Simulation summary

cubic CaTiO3 (Pm-3m), at 8 GPa
functional: r²SCAN
volume: 11.1 Å³ per atom
lab value: CaTiO3 (Pnma) at ambient pressure: volume 11.18 Å³/atom (298 K, diffraction)

Zn₃Mg₂O₅ (I4̄m2)
functional: GGA-PBEsol
volume: 11.9 Å³ per atom

Sr2CuTeO6 (I4/m), +0.8% biaxial strain in the (001) plane
functional: MACE-MPA-0 (machine-learned potential)
volume: 13.2 Å³ per atom
lab value: unstrained Sr2CuTeO6 (I4/m): volume 12.49 Å³/atom (diffraction)

GaFe₃B (Pm3̄m), in the ferromagnetic phase
functional: GGA-PBE
volume: 11.3 Å³ per atom